First-principles data

We ran r²SCAN on InAl2B2Sb4P (space group #44) (same cell size and shape as InAl2B2Sb4As) and found that its calculated lowest direct bandgap is 0.860 eV.
When cubic BZO (-3% (110) biaxial strain, out-of-plane dimension fixed) is calculated with HSE06, the calculated lowest direct bandgap is 4.920 eV and the direction-averaged hole mass m_h (harmonic mean) is 1.195 m₀. As measured, unstrained BaZrO3 (cubic perovskite, Pm-3m) has a smallest direct gap of 4.86 eV (UV-visible transmittance).